Calculated properties

cubic GdRh in Pm-3m, no. 221; rVV10; magnetization M: 3.50 μB/atom [experiment: GdRh (phase not stated): saturation moment per atom = 3.3 μB (4.2 K)]
1T-chromium ditelluride; BEEF-vdW; magnetization M: 0.83 μB/atom [experiment: saturation moment per atom = 0.7 μB (magnetisation)]
spinel zinc ferrite in Fd-3m, no. 227; r²SCAN0; magnetization M: 1.43 μB/atom
hexagonal AlSc2 in P63/mmc, no. 194; r²SCAN+rVV10; magnetization M: 0.26 μB/atom
inverse spinel nickel ferrite in Imma, no. 74; r²SCAN+rVV10; magnetization M: 0.29 μB/atom [experiment: NiFe2O4 (inverse spinel, Fd-3m): saturation moment per atom = 0.329 μB (0 K)]
cubic GaS8V4 in F-43m, no. 216; PBE; magnetization M: 0.08 μB/atom [experiment: saturation moment per atom = 0.062 μB]
CsCl-type nitinol; LDA; magnetization M: 0.00 μB/atom
cubic trinickel tetrasulfide (Ni3S4) in Fd-3m, no. 227; revPBE; magnetization M: 0.00 μB/atom